Simulation summary

ordered Ga0.25Al0.75, film, in (100) orientation,, thickness ≈ 13 Å, indexed as {211} in the underlying cubic cell, Si substituted for the outermost Ga by PBEsol => work function 4.70 eV
cubic sodium bismuthide, (110) face, 13.4 Å slab by HSE06 => ionization energy 3.58 eV
tetragonal ordered Mg0.25Zn0.75O (P-4m2), In substitutional on Zn (In_Zn) (site 2 of 2), 1 out of 12 by MS2 => calculated widest gap near the Fermi level 0.918 eV, calculated gap between filled and empty levels 0.000 eV; vs lab value: Mg0.25Zn0.75O (alloy, wurtzite, P63mc): band gap = 3.8 eV (film, 300 K, optical absorption)
orthorhombic WOS (Cmmm), (100) face, 13.8 Å slab by PW91 (remark: doubtful: it includes the strain energy of another functional's geometry) => surface energy 0.78 J/m²